Formula; Space group; Case; Theory; Remark; Result; measured
Ga1 Mg14 Mn1; P-6m2, No. 187; neutral manganese antisite on the magnesium site (Mn_Mg) (next to 12 Mg), supercell of 48 atoms; DFT-r2SCAN; -; "average outward relaxation of the first-neighbor shell around the defect -0.057 Å; largest host-atom relaxation distance 0.064 Å"; -
corundum-type Mg4Nb2O9; -; -; DFT-HSE06; -; volume 10.7 Å^3/atom; volume = 10.79 Å³/atom (diffraction)
Ca3 Si4 Zn2; C2/m, No. 12; (110) surface plane, 7.7-Å-thick slab; DFT-HSE06; doubtful: it includes the strain energy of another functional's geometry; surface energy σ 0.95 J/m^2; -
Ag1 Cu3 Sb4 Sr2; P-4m2, No. 115; neutral copper vacancy (V_Cu) (5-fold site), 30-atom cell, μ_i = μ_i(pure element); optB88-vdW; doubtful: it includes the strain energy of another functional's geometry; formation energy -0.16 eV; -